Simulation summary

1. Ruddlesden-Popper Sr3Fe2O6: r²SCAN+U+rVV10 mean atomic volume 13.7 Å³ per atom
2. ordered Rb0.5Li1.5O in C2/m, monoclinic: DFT-r2SCAN mean atomic volume 11.9 Å³ per atom
3. trisodium borate in P2_1/m, monoclinic: DFT-r2SCAN mean atomic volume 12.8 Å³ per atom; vs measured: Na3BO3 (P21/c): volume 12.18 Å³/atom (diffraction)
4. NaAgThS3 in C2/m, monoclinic: r²SCAN+rVV10 mean atomic volume 22.9 Å³ per atom
5. bismuth sulfide iodide in F-43m, cubic: DFT-r2SCAN mean atomic volume 38.2 Å³ per atom; vs measured: BiSI (Pnma): volume 29.62 Å³/atom (diffraction)
6. Sc2Zr3Co13 in P3m1, trigonal: DFT-r2SCAN mean atomic volume 13.4 Å³ per atom
7. Sr2XeO6 in P21/c: DFT-PBE mean atomic volume 16.3 Å³ per atom
8. Co3Si in Fm-3m, cubic: DFT-r2SCAN mean atomic volume 10.6 Å³ per atom
9. BaB2C2 in I4/mcm, tetragonal, spin-paired calculation: DFT-r2SCAN mean atomic volume 13.3 Å³ per atom
10. KVMoF6 in Pmmm: r²SCAN+rVV10 mean atomic volume 15.2 Å³ per atom
11. Sc2Ti2Fe2P3 in Amm2: DFT-r2SCAN mean atomic volume 14.4 Å³ per atom
12. Sr5Mn2Sn2Te3 in I4/mmm, tetragonal: DFT-r2SCAN mean atomic volume 33.2 Å³ per atom